DFT results

When Fe5Co2 [C2/m] (+3% uniaxial strain along [010]) is calculated with DFT-PBEsol, the atomic volume is 11 Å3/atom.

When Bi2InS4I [C2/m] (+3% biaxial strain in the (001) plane) is calculated with DFT-PBEsol, the atomic volume is 28 Å3/atom.

When YRh2B2C [I4/mmm] (at 20 GPa) is calculated with DFT-PBEsol, the atomic volume is 11 Å3/atom.

We ran PET-OMat-S (machine-learned potential) on rhombohedral BiGe6As [R3m] and found that its atomic volume is 23 Å3/atom.

When orthorhombic Hg2GeSiAs4 [Fmm2] is calculated with DFT-PBEsol (remark: doubtful: it relaxed to a cell whose proportions differ from the given one's by over 8%), the atomic volume is 25 Å3/atom.

When GeTeS4 [P2/m] is calculated with r²SCAN+D3(BJ), the atomic volume is 22 Å3/atom.

We ran PBE0 on cubic antiperovskite Ca3SnO (+0.75% equibiaxial strain in (110)) and found that its atomic volume is 23 Å3/atom. In the lab, unstrained Ca3SnO (Pm-3m) shows a volume of 22.59 Å³/atom (diffraction).

We ran DFT-PBEsol on trigonal intermetallic Ni2CuIn2 [P-3m1] (+3% equibiaxial strain in (0001)) and found that its atomic volume is 16 Å3/atom.